Task: estimate the DFT-LDA result for TiNb2CN2 (space group I4/mmm).
Answer: mean density of states in a window of roughly ±0.2 eV centred on EF 0.354 states/eV per atom

Task: estimate the DFT (PBEsol) result for the zirconium niobium molybdenum carbide ZrNbMoC2 (space group R3m).
Answer: a-axis length 3.176 Å, cell parameter along the c axis 22.24 Å, ρ 7.796 g/cm3 and mean nearest-neighbor separation 2.179 Å

Q: What does PBE0@PBE give for GaAl2As2Sb (space group I-4m2)?
A: The calculated Eg is 2.35 eV.

Q: What does r2SCAN meta-GGA give for copper (space group Fm-3m) (12 GPa)?
A: The average volume per atom is 10.7 Å3/atom.
Measurements on Cu (Fm-3m) at ambient pressure find a volume of 11.79 Å³/atom (293 K, diffraction).

Task: estimate the DFT (PBEsol) result for InB2N2P (space group P3m1).
Answer: calculated smallest direct gap 0.329 eV

Q: What does PBE+rVV10L give for zinc-blende gallium monophosphide (space group F-43m) (-0.75% (001) biaxial strain)?
A: The effective mass of electrons is 0.32 m0.
Measurements on unstrained GaP (zincblende, F-43m) find an electron mass of 0.35 m_e (X minimum).

Task: estimate the DFT (PBEsol) result for the yttrium scandium aluminum nitride YScAlN3 (space group P3m1).
Answer: frequency of the lowest Γ-point optical mode (negative values denote imaginary frequencies) 146.5 cm⁻¹, orientation-averaged phonon thermal conductivity at room temperature 8.124 W/m-K, κL perpendicular to c at room temperature 8.315 W/m-K, c-axis component of the lattice thermal conductivity tensor at room temperature 7.743 W/m-K and mean phonon thermal conductivity κph at room temperature, excluding phonon-isotope scattering 8.125 W/m-K

Q: What does DFT (PBEsol) give for TiSiC2 (space group P-4m2)?
A: The K0 is 190 GPa.

Task: estimate the DFT (PBEsol) result for Zr2N2S (space group P-3m1).
Answer: a-axis length 3.594 Å, cell parameter along the c axis 6.371 Å, ρ 5.650 g/cm3, mean nearest-neighbor separation 2.258 Å, minimum distance from Zr to its nearest neighbors 2.123 Å and longest Zr bond length in the first coordination shell 2.168 Å
When it is measured, a = 3.605, c = 6.421 Å (powder, diffraction).

Task: estimate the PET-OMAD-S (machine-learned potential) result for zinc-blende ZnS (space group F-43m).
Answer: GH 33.45 GPa, modulus of elasticity (Hill average) 87.49 GPa, elastic stiffness constant C11 102.6 GPa, elastic stiffness constant C12 62.39 GPa, elastic stiffness constant C44 47.07 GPa and Poisson's ratio (Hill) 0.308
Measurements on it find a shear modulus of 31.5 GPa (cubic), a Young's modulus of 74 GPa (polycrystal, CVD, treated at high temperature and pressure), a C11 of 107.9 GPa (cubic, single crystal, 298 K), a C12 of 62.7 GPa (zinc blende), a C44 of 44.6 GPa (cubic) and a Poisson's ratio of 0.29 (sphalerite, CVD material).

Task: estimate the DFT (PBEsol) result for antifluorite dilithium selenide (space group Fm-3m) (6 GPa).
Answer: average volume per atom 15.3 Å3/atom
As measured, Li2Se (Fm-3m) at ambient pressure has a volume of 18.05 Å³/atom (diffraction).

Q: What does r2SCAN meta-GGA give for the tungsten iridium germanide WIrGe2 (space group Fm-3m)?
A: The average volume per atom is 14.6 Å3/atom.

Q: What does r2SCAN meta-GGA give for AlB2-type titanium diboride (-4.5% (0001) biaxial strain)?
A: The mean density of states in a window of roughly ±0.2 eV centred on EF is 0.109 states/eV per atom, the directionally averaged bare plasma frequency is 4.155 eV, the intraband plasma energy for polarisation parallel to the basal plane is 4.162 eV, the c-axis unscreened plasma energy is 4.139 eV, the direction-averaged ρλ is 21.15 10⁻¹⁶ Ω m² and the basal-plane resistivity scaling figure of merit (ρ0λ) is 20.77 10⁻¹⁶ Ω m².

Q: What does revPBE give for Al2GaP2As (space group I-4m2) (remark: doubtful)?
A: The effective mass of electrons is 0.35 m0.

Q: What does AM05 give for half-Heusler PtHfGe ([001] axis strained uniaxially by +1.6%)?
A: The directional harmonic mean hole mass ⟨1/mh*⟩⁻¹ is 0.317 m0.

Task: estimate the r2SCAN meta-GGA result for fluorite-type Ga2Au ([001] axis strained uniaxially by +1.2%).
Answer: basal-plane resistivity scaling figure of merit (ρ0λ) 10.94 10⁻¹⁶ Ω m², product of resistivity and electron mean free path along the c direction 9.835 10⁻¹⁶ Ω m², strain energy Es 0.016 meV atom⁻¹ and σ_uniaxial (tensile > 0) 0.165 GPa